Computed values

CuAgCdSnSTe3 (P1)
functional: N12
formation energy per atom: -0.21 eV per atom

Sr3Be3SbAs2H3 (R3)
functional: PBEsol
static relative permittivity: 14.0

InGa3P3As (R3m), (0001) biaxial strain, ε = -0.5%
functional: PBEsol
V/N: 21.8 Å³/atom

Cu2HgPbS4 (I-42m), (001) biaxial strain, ε = +2%
functional: WC
remark: without LO-TO splitting
highest Γ-point phonon frequency: 297 cm⁻¹

HfCu5Al4 (P4/mmm)
functional: HISS
density of states within about 0.2 eV of the Fermi energy: 0.283 states/eV per atom

Cs2KWF6 (Fm-3m)
functional: PET-MAD-S 1.6 (machine-learned potential)
V/N: 19.2 Å³/atom

YNi2Si2 (I4/mmm)
functional: HSE12s
V/N: 14.7 Å³/atom
expt.: volume = 14.97 Å³/atom (diffraction)

CuAl2AsS2 (I-4m2), at the lattice parameters of CuGa2AsS2
functional: PBEsol
lowest optical phonon frequency at Γ (imaginary shown as negative): 75.78 cm⁻¹

KRbTl2O2 (Cm), -2.4% equibiaxial strain in (010), other strain components zero
functional: r2SCAN+D3(BJ)
static relative permittivity: 9.2

MoVB4 (Immm)
functional: LDA
density of states within about 0.2 eV of the Fermi energy: 0.466 states/eV per atom

Ca2BiSbO6 (R-3)
functional: DD-r2SCANH
calculated band-gap energy: 4.64 eV

TiNbCN (P4mm)
functional: MACE-MPA-0 (machine-learned potential)
remark: without LO-TO splitting
highest Γ-point phonon frequency: 643 cm⁻¹

gallium nitride (P42/mnm)
functional: SCAN0
V/N: 11.7 Å³/atom
expt.: GaN (P63mc): volume = 11.52 Å³/atom (diffraction)

La2Rh3Au (R-3m)
functional: PBEsol
room-temperature resistivity: 42.8 μΩ·cm

MoTiAl2 (P4/mmm)
functional: TM
V/N: 15.3 Å³/atom

VCo2Zn (P4/mmm), +1.5% shear, axes [110] and [001]
functional: PET-OMat-S (machine-learned potential)
remark: without LO-TO splitting
highest Γ-point phonon frequency: 273 cm⁻¹

MgZrIrIn (F-43m), +3% equibiaxial strain in (001), other strain components zero
functional: r2SCANh
calculated minimum direct band gap: 1.835 eV
strain energy: 27.41 meV atom⁻¹
mean biaxial stress (tension positive): 7.927 GPa

Si2CN4 (Aea2), under uniaxial strain of -2.4% in the [100] direction
functional: r2SCAN+rVV10
strain energy: 3.279 meV atom⁻¹
stress along the uniaxial loading direction (positive for tension): -3.337 GPa

Ni2AgSn (P63/mmc), at the lattice parameters of Ni2InSn
functional: BEEF-vdW
density of states within about 0.2 eV of the Fermi energy: 0.677 states/eV per atom

BiSb5O8S (P1)
functional: optPBE-vdW
m_h* (harmonic average over directions): 1.255 mₑ

InAl2NAs2 (P3m1), (0001) biaxial strain, ε = -1.5%
functional: vdW-DF3-opt2
strain energy: 5.112 meV atom⁻¹
mean biaxial stress (tension positive): -2.637 GPa

2H-silicon carbide, under uniaxial strain of -3% in the [0001] direction
functional: GFN1-xTB (tight binding)
calculated minimum direct band gap: 4.459 eV
expt.: unstrained SiC (cubic, F-43m): smallest direct gap = 6.0 eV (300 K)

SnPb3S3Se (Cm)
functional: PBEsol
mean bond length at the Pb site for 6-fold coordination: 2.973 Å
mean bond length at the Sn site for 6-fold coordination: 2.904 Å

In6Te3Se2S (P1)
functional: PBEsol+D3
remark: doubtful: it includes the strain energy of another functional's geometry
formation energy per atom: -0.42 eV per atom

VTa2 (I4/mmm)
functional: vdW-DF3-opt1
density of states within about 0.2 eV of the Fermi energy: 1.515 states/eV per atom
mean Fermi speed: 4.025 10⁵ m/s

Sr2Ru4Si2AsP (Amm2), under uniaxial strain of -1% in the [010] direction
functional: PBEsol
density of states within about 0.2 eV of the Fermi energy: 0.471 states/eV per atom
strain energy: 1.412 meV atom⁻¹
stress along the uniaxial loading direction (positive for tension): -2.565 GPa

Ga2Al2As3P (R3m)
functional: HSE06
calculated band-gap energy: 1.96 eV

MgCu2SiSTe3 (Cm)
functional: LDA
formation energy per atom: -0.36 eV per atom

Mo3WN4 (P-6m2)
functional: PBEsol+DMFT
highest long-lived on-site d-electron moment in the paramagnetic (PM) phase: 0.097 μ_B
max. instantaneous d moment: 1.701 μ_B
m*/m_band: 1.088

TiW (P4/nmm)
functional: HSE06
density of states within about 0.2 eV of the Fermi energy: 0.953 states/eV per atom
mean Fermi speed: 3.912 10⁵ m/s

strontium molybdate (C2/c), at the lattice parameters of HgMoO4
functional: r2SCAN
static relative permittivity: 20.4
expt.: unstrained SrMoO4 (I41/a): static permittivity = 9.49 (ceramic, microwave frequency)

Co4Ga3Ge (P4/mmm), under uniaxial strain of +0.5% in the [110] direction
functional: PET-OMat-S (machine-learned potential)
lowest optical phonon frequency at Γ (imaginary shown as negative): 71.63 cm⁻¹